Simulation summary

tetragonal BeSiN2 (space group No. 115), temperature: 300 by r2SCAN → lattice thermal conductivity in its best direction at 300 K by the Boltzmann equation in r2SCAN 320.96 W/(m K), mean lattice thermal conductivity with one isotope of each element at 300 K by the Boltzmann equation in r2SCAN 293.45 W/(m K), share of the heat-carrying phonons' scattering that is by four-phonon collisions at 300 K by the Boltzmann equation in r2SCAN 2.1 %, free path beyond which half of the heat is carried at 300 K by the Boltzmann equation in r2SCAN 157.5 nm, lattice thermal conductivity along a at 300 K by the Boltzmann equation in r2SCAN 320.96 W/(m K), lattice thermal conductivity along b at 300 K by the Boltzmann equation in r2SCAN 320.96 W/(m K)
monoclinic MgSn(PO4)2 (space group No. 12) by r2SCAN → lattice thermal conductivity in its best direction at 300 K by the Boltzmann equation in r2SCAN 10.58 W/(m K)
tetragonal ZnGa2GeP4 (space group No. 121), temperature: 300 by r²SCAN+rVV10 → lattice thermal conductivity in its best direction at 300 K by the Boltzmann equation in r2SCAN 59.45 W/(m K), mean lattice thermal conductivity with one isotope of each element at 300 K by the Boltzmann equation in r2SCAN 64.73 W/(m K), share of the heat-carrying phonons' scattering that is by four-phonon collisions at 300 K by the Boltzmann equation in r2SCAN 10.6 %, free path beyond which half of the heat is carried at 300 K by the Boltzmann equation in r2SCAN 611.5 nm, lattice thermal conductivity along a at 300 K by the Boltzmann equation in r2SCAN 58.73 W/(m K), lattice thermal conductivity along b at 300 K by the Boltzmann equation in r2SCAN 58.73 W/(m K)
tetragonal Be2TeSe (space group No. 122), temperature: 300 by r²SCAN+rVV10 → lattice thermal conductivity in its best direction at 300 K by the Boltzmann equation in r2SCAN 44.70 W/(m K), mean lattice thermal conductivity with one isotope of each element at 300 K by the Boltzmann equation in r2SCAN 70.11 W/(m K), share of the heat-carrying phonons' scattering that is by four-phonon collisions at 300 K by the Boltzmann equation in r2SCAN 6.1 %, free path beyond which half of the heat is carried at 300 K by the Boltzmann equation in r2SCAN 163.4 nm, lattice thermal conductivity along a at 300 K by the Boltzmann equation in r2SCAN 44.23 W/(m K), lattice thermal conductivity along b at 300 K by the Boltzmann equation in r2SCAN 44.23 W/(m K)
hexagonal ScNb3O6 (space group No. 182), temperature: 300 by r2SCAN → lattice thermal conductivity in its best direction at 300 K by the Boltzmann equation in r2SCAN 33.01 W/(m K), mean lattice thermal conductivity with one isotope of each element at 300 K by the Boltzmann equation in r2SCAN 25.90 W/(m K), share of the heat-carrying phonons' scattering that is by four-phonon collisions at 300 K by the Boltzmann equation in r2SCAN 2.1 %, free path beyond which half of the heat is carried at 300 K by the Boltzmann equation in r2SCAN 67.1 nm, lattice thermal conductivity along a at 300 K by the Boltzmann equation in r2SCAN 33.01 W/(m K), lattice thermal conductivity along b at 300 K by the Boltzmann equation in r2SCAN 33.01 W/(m K)
La2Hf2O7 pyrochlore by r2SCAN → lattice thermal conductivity in its best direction at 300 K by the Boltzmann equation in r2SCAN 2.75 W/(m K)
monoclinic Rb2TlGaSn4 (space group No. 9), temperature: 300 by r2SCAN → lattice thermal conductivity in its best direction at 300 K by the Boltzmann equation in r2SCAN 0.58 W/(m K), mean lattice thermal conductivity with one isotope of each element at 300 K by the Boltzmann equation in r2SCAN 0.54 W/(m K), share of the heat-carrying phonons' scattering that is by four-phonon collisions at 300 K by the Boltzmann equation in r2SCAN 13.7 %, free path beyond which half of the heat is carried at 300 K by the Boltzmann equation in r2SCAN 25.2 nm, lattice thermal conductivity along a at 300 K by the Boltzmann equation in r2SCAN 0.58 W/(m K), lattice thermal conductivity along b at 300 K by the Boltzmann equation in r2SCAN 0.53 W/(m K)
RbBaYWO6 (space group F-43m), temperature: 300 by r2SCAN → lattice thermal conductivity in its best direction at 300 K by the Boltzmann equation in r2SCAN 3.37 W/(m K), mean lattice thermal conductivity with one isotope of each element at 300 K by the Boltzmann equation in r2SCAN 3.38 W/(m K), share of the heat-carrying phonons' scattering that is by four-phonon collisions at 300 K by the Boltzmann equation in r2SCAN 14.4 %, free path beyond which half of the heat is carried at 300 K by the Boltzmann equation in r2SCAN 15.5 nm, lattice thermal conductivity along a at 300 K by the Boltzmann equation in r2SCAN 3.37 W/(m K), lattice thermal conductivity along b at 300 K by the Boltzmann equation in r2SCAN 3.37 W/(m K)
WMoTeSe3 (space group Pmn21), temperature: 300 by r²SCAN+rVV10 → lattice thermal conductivity in its best direction at 300 K by the Boltzmann equation in r2SCAN 36.94 W/(m K), mean lattice thermal conductivity with one isotope of each element at 300 K by the Boltzmann equation in r2SCAN 24.14 W/(m K), share of the heat-carrying phonons' scattering that is by four-phonon collisions at 300 K by the Boltzmann equation in r2SCAN 2.0 %, free path beyond which half of the heat is carried at 300 K by the Boltzmann equation in r2SCAN 153.3 nm, lattice thermal conductivity along a at 300 K by the Boltzmann equation in r2SCAN 36.94 W/(m K), lattice thermal conductivity along b at 300 K by the Boltzmann equation in r2SCAN 29.77 W/(m K)
rhombohedral SnGeTe2 (space group No. 160) by r²SCAN+rVV10 → lattice thermal conductivity in its best direction at 300 K by the Boltzmann equation in r2SCAN 1.72 W/(m K)
Ca3Al2N4 (space group C2/c) by r2SCAN → lattice thermal conductivity in its best direction at 300 K by the Boltzmann equation in r2SCAN 6.71 W/(m K)
wakefieldite (YVO4), temperature: 300 by r2SCAN → lattice thermal conductivity in its best direction at 300 K by the Boltzmann equation in r2SCAN 10.97 W/(m K), mean lattice thermal conductivity with one isotope of each element at 300 K by the Boltzmann equation in r2SCAN 8.96 W/(m K), share of the heat-carrying phonons' scattering that is by four-phonon collisions at 300 K by the Boltzmann equation in r2SCAN 9.1 %, free path beyond which half of the heat is carried at 300 K by the Boltzmann equation in r2SCAN 22.8 nm, lattice thermal conductivity along a at 300 K by the Boltzmann equation in r2SCAN 7.94 W/(m K), lattice thermal conductivity along b at 300 K by the Boltzmann equation in r2SCAN 7.94 W/(m K); vs lab value: thermal conductivity = 8.9 W/(m K) (in the basal plane, 295 K, quasi-one-dimensional flash method)